Computed values

formula  symmetry  case  method  remark  result  measured
In2SnTe4  -  freestanding sheet, on the lattice of SnSc2Te4  r2SCAN+SOC  -  electronic DOS in a window of about ±0.2 eV centered on the Fermi energy 0.244 states/eV per atom  -
defect chalcopyrite zinc gallium telluride  -  -  DFT (PBEsol)  -  minimum optical phonon frequency ω_min at the Γ point (imaginary modes negative) 57.50 cm-1  -
GaIn2N3  No. 164  -  PBE0@PBE  -  calculated smallest direct gap 1.882 eV  -
Mg2Bi  P6/mmm  -  r2SCAN meta-GGA  -  ⟨vF⟩ 9.731 10⁵ m/s  -
orthorhombic AsCu3S4  -  +1% biaxial strain in the (001) plane  DFT (PBE)  -  energy relative to the unstrained structure 1.257 meV per atom; direction-averaged in-plane stress σip (positive for tension) 1.288 GPa  -
Ca2Fe2GeO7  P-421m  -  PBE+U  -  magnetic moment 0.0 Bohr magnetons per atom  -
Al2N4ScY  No. 10  -  DFT (PBEsol)  doubtful: it includes the strain energy of another functional's geometry  ΔEf -1.5 eV per atom  -
HfS3SeSn  No. 156  +2.4% uniaxial strain along [1-100], other dimensions held  DFT (PBE)  -  conduction-band effective mass 0.48 m₀  -
CdCl4Mn  -  freestanding sheet  HSE06 hybrid DFT  -  conduction band minimum below the vacuum level 3.1 eV  -
HfVMn  Imma  +2% uniaxial strain along [001]  WC  -  electronic DOS in a window of about ±0.2 eV centered on the Fermi energy 0.655 states/eV per atom; energy relative to the unstrained structure 2.843 meV per atom; σ_uniaxial (tensile > 0) 3.157 GPa  -
B2 NiAl  Pm-3m  -  RPBE  -  electronic DOS in a window of about ±0.2 eV centered on the Fermi energy 0.434 states/eV per atom  -
wurtzite boron nitride  -  -1% biaxial strain in the (10-10) plane  DFT (PBEsol)  -  calculated smallest direct gap 8.163 eV  BN (hexagonal (h-BN), P63/mmc): smallest direct gap 6.4 eV (film, 300 K, photocurrent spectroscopy)
O4TiW  No. 65  at 6 GPa  r2SCAN meta-GGA  -  cell volume per atom 11 Å³/atom  -
FeMn3Zn4  No. 123  -  DFT (PBEsol)  -  magnetic moment 1.3 Bohr magnetons per atom  -
Hf2MoTiO8  P-42m  -  DFT (PBEsol)  -  cell volume per atom 10 Å³/atom  -
Mg2Pb (magnesium plumbide)  No. 164  -  DFT-LDA  -  electronic DOS in a window of about ±0.2 eV centered on the Fermi energy 0.327 states/eV per atom  -
In2PAs  Pm  -0.5% biaxial strain in the (001) plane  SevenNet-l3i5 (machine-learned potential)  -  energy relative to the unstrained structure 0.460 meV per atom; direction-averaged in-plane stress σip (positive for tension) -0.533 GPa  -
In2O8TaV  No. 38  -  DFT (PBEsol)  -  cell volume per atom 14 Å³/atom  -
VHfTaC3  P3m1  -  r2SCAN meta-GGA  -  electronic DOS in a window of about ±0.4 eV centered on the Fermi energy 0.315 states/eV per atom  -
manganese aluminum boride MAB phase  No. 65  -  r2SCAN meta-GGA  -  magnetic moment 0.2 Bohr magnetons per atom  -
Cs2F6MnTl  No. 166  -  PBE+U  -  lattice parameter a 6.402 Å; c-axis lattice parameter 40.56 Å  -
Al3As3InP  No. 6  -  PBE0  -  calculated bandgap energy 2.5 eV  -
ordered Si0.125Ge0.875  No. 156  -  DFT (PBE)  -  single-crystal elastic constant C44 40.49 GPa  -
CoIrMo2  No. 156  +1% biaxial strain in the (0001) plane  DFT (PBEsol)  -  cell volume per atom 14 Å³/atom  -
NbSe2 (niobium diselenide)  -  freestanding sheet  DFT (PBEsol)  -  minimum optical phonon frequency ω_min at the Γ point (imaginary modes negative) 129.7 cm-1  -
Bi2SeTe2  -  freestanding sheet, +0.8% biaxial strain in its plane  DFT (PBE)  -  calculated bandgap energy 0.9 eV  -
Hg2Te3Zn  No. 5  +2% biaxial strain in the (100) plane  PET-OMat-S (machine-learned potential)  without LO-TO splitting  maximum zone-center phonon frequency (no LO-TO splitting) 180 cm-1  -
NbS8W3  No. 187  +2% uniaxial strain along [0001]  PBE+D3(BJ)  -  electronic DOS in a window of about ±0.4 eV centered on the Fermi energy 0.190 states/eV per atom; energy relative to the unstrained structure 1.146 meV per atom; σ_uniaxial (tensile > 0) 1.170 GPa  -
SrSc2TiO6  P4/mmm  -  MACE-MPA-0 (machine-learned potential)  -  ΔEf -2.7 eV per atom  -
Pb2GeSn  P3m1  at 4 GPa  DFT (PBEsol)  doubtful  D(EF) 0.210 states/eV per atom; ⟨vF⟩ 5.133 10⁵ m/s  -
GaP (gallium phosphide)  No. 166  -  DFT (PBE)  -  cell volume per atom 21 Å³/atom  GaP (F-43m): volume 20.24 Å³/atom (diffraction)
Cu5MgO6  No. 156  -  MACE-MPA-0 (machine-learned potential)  -  polycrystalline shear modulus in the Voigt-Reuss-Hill approximation 18.78 GPa; Hill Young's modulus EH 53.73 GPa; single-crystal elastic constant C11 163.7 GPa; single-crystal elastic constant C12 134.5 GPa; single-crystal elastic constant C13 102.7 GPa; single-crystal elastic constant C33 156.7 GPa  -